ordered CdS$_{0.5}$Se$_{0.5}$ (P4/mmm), uniaxial [001] strain of +1.6% by DFT-PBEsol -> softest optical mode frequency at q = 0 (negative if unstable) 37.45 cm-1
Mg$_{5}$O$_{7}$Zn$_{2}$ (I4/mmm) by DFT-PBE -> softest optical mode frequency at q = 0 (negative if unstable) 88.30 cm-1
Cs2Cd3N2S (P6/mmm) by PET-OMat-S (machine-learned potential) -> softest optical mode frequency at q = 0 (negative if unstable) -183.2 cm-1
PtS2, sheet by PET-MAD-S 1.6+D3(BJ) (machine-learned potential) -> softest optical mode frequency at q = 0 (negative if unstable) 284.2 cm-1
β-N$_{4}$Si$_{3}$, (11-20) plane strained biaxially by +0.75% by DFT-PBEsol -> softest optical mode frequency at q = 0 (negative if unstable) 172.5 cm-1, mean high-frequency relative permittivity 4.323, long-wavelength index of refraction (isotropic average) 2.079 [experiment: unstrained N4Si3 (P63/m): electronic permittivity 4; unstrained N4Si3 (β, P63/m): refractive index 2.02 (single crystal, at 589 nm, in the basal plane, immersion)]
γ-Mg$_{2}$O$_{4}$Si, applied [001]–[110] shear of +5.4% by DFT-PBE -> softest optical mode frequency at q = 0 (negative if unstable) 185.8 cm-1
CuInF4 (Cmmm) by SevenNet-l3i5 (machine-learned potential) -> softest optical mode frequency at q = 0 (negative if unstable) 45.78 cm-1
NbS$_{2}$, freestanding sheet by PET-MAD-S 1.6 (machine-learned potential) -> softest optical mode frequency at q = 0 (negative if unstable) 225.5 cm-1
BaCaO2 (P4/mmm) by rigid-ion Morse (force field) -> softest optical mode frequency at q = 0 (negative if unstable) 95.85 cm-1
CdSnO2 (P4mm) by r2SCAN+rVV10 -> softest optical mode frequency at q = 0 (negative if unstable) 117.5 cm-1
ordered Sn$_{0.4}$Si$_{0.6}$ (R-3m), using the Ge$_{2}$Si$_{3}$ cell parameters by PET-OMat-S (machine-learned potential) -> softest optical mode frequency at q = 0 (negative if unstable) -41.98 cm-1
ordered AlSb$_{0.75}$P$_{0.25}$ (P-43m) by PET-OMAD-S (machine-learned potential) -> softest optical mode frequency at q = 0 (negative if unstable) 67.27 cm-1
O$_{4}$PaY (I4$_{1}$/amd) by r2SCAN+D3(BJ) -> softest optical mode frequency at q = 0 (negative if unstable) 139.9 cm-1, mean high-frequency relative permittivity 5.010, long-wavelength index of refraction (isotropic average) 2.238, linear birefringence (e-ray index minus o-ray index) 0.049
HgSTeZn (Pmm2), applied [100]–[001] shear of +1.5% by DFT (LDA) -> softest optical mode frequency at q = 0 (negative if unstable) 34.62 cm-1
ordered PtGe$_{0.25}$Si$_{0.75}$ (Pm) by DFT-PBEsol -> softest optical mode frequency at q = 0 (negative if unstable) 19.35 cm-1
vacancy-ordered double perovskite Cl$_{6}$Rb$_{2}$Ti (Fm-3m) by DFT-PBEsol -> softest optical mode frequency at q = 0 (negative if unstable) 42.89 cm-1, mean high-frequency relative permittivity 3.439, long-wavelength index of refraction (isotropic average) 1.855, linear birefringence (e-ray index minus o-ray index) 0.000
Al$_{6}$As$_{5}$P (P3m1) by GFN1-xTB (tight binding) -> softest optical mode frequency at q = 0 (negative if unstable) 36.64 cm-1
NaPt$_{2}$ (Fd-3m), using the CaPt$_{2}$ cell parameters by DFT-PBE -> softest optical mode frequency at q = 0 (negative if unstable) 75.90 cm-1
ordered GaAs$_{0.25}$Sb$_{0.75}$ (Amm2) by DFT-PBE -> softest optical mode frequency at q = 0 (negative if unstable) 43.26 cm-1
ordered In$_{0.5}$Ga$_{0.5}$N (P3m1), uniaxial [0001] strain of +2.4% by DFT-PBEsol -> softest optical mode frequency at q = 0 (negative if unstable) 105.6 cm-1
I$_{2}$Te$_{2}$Y, freestanding sheet by DFT (r2SCAN) -> softest optical mode frequency at q = 0 (negative if unstable) 18.88 cm-1
S$_{2}$Zr (P-3m1), under biaxial strain of -1.5% in the (0001) plane, other dimensions fixed by PBE+D3(BJ) -> softest optical mode frequency at q = 0 (negative if unstable) 159.2 cm-1, mean high-frequency relative permittivity 10.89 [experiment: unstrained S2Zr (P-3m1): electronic permittivity 9.23 (in the basal plane, infrared reflectivity)]
BiI$_{3}$, freestanding sheet by PET-OMat-S (machine-learned potential) -> softest optical mode frequency at q = 0 (negative if unstable) 24.99 cm-1
Al$_{6}$As$_{6}$GaP (R3m) by MACE-MPA-0 (machine-learned potential) -> softest optical mode frequency at q = 0 (negative if unstable) 38.37 cm-1